Simulation summary

DFT (PBEsol) run on Cu (space group Fm-3m), at 8 GPa finished: volume = 10.8 Å³ per atom [observed: Cu (Fm-3m) at ambient pressure: volume 11.83 Å³/atom (diffraction)]
DFT (PBEsol) run on lutetium gold germanide LuAuGe (space group P6₃mc) finished: volume = 19.5 Å³ per atom [observed: volume 19.68 Å³/atom (diffraction)]